As7NSi4 (No. 146) by r²SCAN (remark: without LO-TO splitting) => highest Γ-point phonon frequency 464 cm⁻¹
GaS (No. 166), uniaxial strain ε = -3% along [11-20] by revPBE0 => calculated Eg^dir 3.651 eV; vs experiment: GaS (3-layer polytype, R-3m): band gap 2.55 eV (film, room-temperature photoluminescence)
Mg4O3S2Sr (No. 8) by mTASK => electron band mass 0.43 m₀
As4BeSi2Zn (No. 82) by PBEsol (remark: doubtful) => mean high-frequency relative permittivity 11.93, orientationally averaged refractive index in the long-wavelength limit 3.454
PbSi3CGe3 (Pmm2), +1.2% biaxial strain in the (100) plane by GFN1-xTB (tight binding) (remark: without LO-TO splitting) => highest Γ-point phonon frequency 714 cm⁻¹
AgAlSe2 (No. 115) by M06-SX => calculated Eg^dir 2.027 eV; vs experiment: AgAlSe2 (chalcopyrite, I-42d): band gap 2.55 eV
CaHf2Ir2 (No. 139) by r²SCAN => e-ph resistivity at room temperature (I ∥ ab) 34.33 micro-ohm cm, phonon-limited resistivity along the c axis at room temperature 22.74 micro-ohm cm, electron-phonon coupling constant λ 0.345, electron mean free path at room temperature 6.639 nm
F5SrTi (No. 15), P = 6 GPa by r²SCAN => highest spin magnetic moment among all atomic sites 0.742 μ_B
RbNaNb2O6 (Pm), on the lattice of KNaNb2O6 by TPSSh => calculated energy gap 2.89 eV
L12 Fe3Pt (No. 221), +1.5% biaxial strain parallel to (111) by r2SCAN+SOC => electronic DOS in a window of about ±0.2 eV centered on the Fermi energy 0.705 states/eV per atom, highest spin magnetic moment among all atomic sites 3.051 μ_B, largest orbital moment magnitude on any atom 0.082 μ_B; vs experiment: unstrained Fe3Pt (ordered fcc, Pm-3m): ordered moment 2.7 μB (for Fe)
GeMg4S2Te3 (No. 8), cell parameters taken from Mg4GeSe3S2 by HSE12s => calculated energy gap 0.65 eV
Rb2Na2TiSe4 (C222) by LDA => electron band mass 1.55 m₀